crystal; symmetry; case; method; remark; highest-frequency Γ mode without LO–TO splitting [cm^-1]; measured
TaNbCN; P3m1, No. 156; -; PET-OMat-S (machine-learned potential); without LO-TO splitting; 707; -
MoSSe; -; ultrathin sheet, in-plane strain: -1%, biaxial; Stillinger-Weber (force field); without LO-TO splitting; 490; -
2H-AgGaO2; -; -; PET-OMat-S (machine-learned potential); without LO-TO splitting; 652; AgGaO2 (3-layer polytype, R-3m): highest zone-centre phonon = 674 cm⁻¹ (powder, Raman)
cubic Mg2Sn; -; strained +1.5% in shear between [001] and [110]; optB88-vdW; without LO-TO splitting; 225; unstrained Mg2Sn (antifluorite, Fm-3m): highest zone-centre phonon = 221 cm⁻¹ (ceramic, 300 K, Raman spectroscopy)
willemite-II Si3N4; -; -; GGA-PBE; without LO-TO splitting; 906; Si3N4 (P63/m): highest zone-centre phonon = 1047 cm⁻¹ (Raman)
h-BN; P6_3/mmc, No. 194; strained +0.75% in shear between [11-20] and [1-100]; optB88-vdW; without LO-TO splitting; 1357; unstrained BN (hexagonal, P63/mmc): highest zone-centre phonon = 1370 cm⁻¹ (Lorentz oscillator parameters from literature infrared data)
Si5C3Ge2; Imm2, No. 44; -; PET-MAD-S 1.6 (machine-learned potential); without LO-TO splitting; 816; -
SnPbSSe; R3m, No. 160; -; MACE-MPA-0 (machine-learned potential); without LO-TO splitting; 177; -
SnSi2Ge3; P3m1, No. 156; -; PET-OMAD-S (machine-learned potential); without LO-TO splitting; 374; -
wurtzite CdTe; -; pressure: 1.5 GPa; r²SCAN; without LO-TO splitting; 152; CdTe (F-43m) at ambient pressure: highest zone-centre phonon = 141 cm⁻¹ (Raman scattering)
ordered Ga0.2Sc0.8N; I4/m, No. 87; -; r²SCAN; without LO-TO splitting; 585; -
C14 TaMn2; -; -; r²SCAN; without LO-TO splitting; 305; -
AgO4I; I-42m; +0.5% biaxial strain in the (001) plane; PBE+D3(BJ); without LO-TO splitting; 764; -
Sr2BiTaO6; I4/m, No. 87; -; SevenNet-l3i5 (machine-learned potential); without LO-TO splitting; 749; -
ordered Si0.5Ge0.5; Pmma, No. 51; (010) in-plane biaxial strain of +2%; Tersoff (force field); without LO-TO splitting; 480; Si0.5Ge0.5 (diamond-type random alloy, Fd-3m): highest zone-centre phonon = 490 cm⁻¹ (film, 300 K, Raman scattering)
ordered GaP0.5As0.5; P3m1, No. 156; pressure: 1.5 GPa; GGA-PBEsol; without LO-TO splitting; 358; -